Computed values

LDA (VWN) predicts that AgTaO3 (No. 221) (at the lattice parameters of KTaO3) has a calculated smallest direct gap of 2.122 eV.
PET-OMAD-S (machine-learned potential) gives CaZn2Ga (No. 166) a softest optical mode frequency at q = 0 (negative if unstable) of 101.2 cm^-1.
PET-OMat-S (machine-learned potential) predicts that MgHg2S3 (No. 8) has a Voigt–Reuss–Hill shear modulus of 17.65 GPa, a Hill-averaged Young's modulus of 47.50 GPa, a maximum zone-centre phonon frequency ω_max of the modelled cell of 323.3 cm^-1, a total-energy difference E − E(ordered Imm2) of 1.431 meV/atom, a Poisson's ratio νH in the Hill approximation of 0.346 and a polycrystalline longitudinal sound velocity of 3.643 km/s.
DFT-r2SCAN gives MgCd3SeTe3 (No. 160) an orientationally averaged effective hole mass (harmonic average) of 0.275 m_e.
DFT-r2SCAN gives Ca2LiGa3Al4 (No. 115) (at the lattice parameters of Ca2CuGa3Al4) a C33 of 146.2 GPa, a C44 of 49.72 GPa, a Poisson's ratio νH in the Hill approximation of 0.224, a polycrystalline longitudinal sound velocity of 6.084 km/s, a transverse wave speed cT in a polycrystalline solid of 3.629 km/s and an elastic-constant Debye temperature TD of 446.6 K.
MS-B86bl predicts that CrMn2Pd (No. 225) has a D(E) averaged from about 0.2 eV below to about 0.2 eV above EF of 0.752 states/eV per atom, a Fermi-surface average of vF of 2.869 10⁵ m/s, a spin polarisation near the Fermi level of -13.91 % and a largest local spin magnetic moment μ_spin of 4.022 μ_B.
DFT-PBEsol predicts that CuMg2GaTe4 (No. 121) has an orientationally averaged effective hole mass (harmonic average) of 0.257 m_e.
DFT-HSE06 predicts that PbHgZnSe3 (No. 156) has a calculated smallest direct gap of 1.553 eV.
DFT-r2SCAN gives Y2Ni2Ga3 (C2/m) an average volume per atom of 17.5 Å^3/atom.
PET-OMat-S (machine-learned potential) gives Pd5Ag2Cu2Sn3 (No. 44) (uniaxial ε_[001] = +2.4%, ε⊥ = 0) a total energy per atom referenced to zero strain of 3.711 meV/atom and a uniaxial stress (tension positive) of 2.869 GPa.
DD-r2SCANH gives C22H24S4 (No. 2) a calculated smallest direct gap of 3.876 eV.
revTPSS predicts that Ge4SiC5 (No. 8) has a D(E) averaged from about 0.2 eV below to about 0.2 eV above EF of 0.122 states/eV per atom.
r2SCANh gives MgSbF5 (No. 71) a calculated smallest direct gap of 4.257 eV.
PET-MAD-S 1.6 (machine-learned potential) predicts that InGaAlAs3 (No. 156) has a C44 of 29.57 GPa, a Poisson's ratio νH in the Hill approximation of 0.271, a theoretical Vickers hardness (Hv, empirical model) of 5.046 GPa, a polycrystalline longitudinal sound velocity of 4.666 km/s, a transverse wave speed cT in a polycrystalline solid of 2.614 km/s and an elastic-constant Debye temperature TD of 297.5 K.
RPA@r2SCAN gives ZrTiFe2Ir2Si2 (No. 115) a formation energy from the elements of -0.57 eV atom⁻¹.
mBJ predicts that AgAlGeS4 (P1) has a calculated band gap of 0.61 eV.
DFT-r2SCAN predicts that CaCr2O5 (No. 11) (at the lattice parameters of SrCr2O5) has a calculated smallest direct gap of 0.666 eV.
rVV10 predicts that CO2 (No. 64) has a Voigt–Reuss–Hill shear modulus of 4.77 GPa, a Hill-averaged Young's modulus of 12.39 GPa and a Poisson's ratio νH in the Hill approximation of 0.298. In experiments on CO2 (Pa-3), the Poisson's ratio is 0.26 (80 K). In experiments on CO2 (solid, Pa-3), the Young's modulus is 13.12 GPa (80 K).
DFT-r2SCAN gives In5AsSb4 (No. 160) an average volume per atom of 33.9 Å^3/atom.
DFT-r2SCAN gives Pb2SiGe2 (No. 8) (+1% uniaxial deformation along [100]) an average volume per atom of 28.9 Å^3/atom.
r2SCAN+rVV10 predicts that PTe (No. 63) has a D(E) averaged from about 0.2 eV below to about 0.2 eV above EF of 0.433 states/eV per atom.
HSE06+D3(BJ) predicts that W3VS6Te2 (No. 44) has a D(E) averaged from about 0.4 eV below to about 0.4 eV above EF of 0.193 states/eV per atom.
HSE06+D3(BJ) gives C20H19NO4 (No. 2) (ε_biax = -1.2% in the (010) plane) a calculated band gap of 2.69 eV.
DFT (LDA) predicts that Cu2Pt (No. 164) has a C13 of 150.2 GPa, a C33 of 356.5 GPa, a C44 of 62.92 GPa, a Poisson's ratio νH in the Hill approximation of 0.337, a polycrystalline longitudinal sound velocity of 4.944 km/s and a transverse wave speed cT in a polycrystalline solid of 2.451 km/s.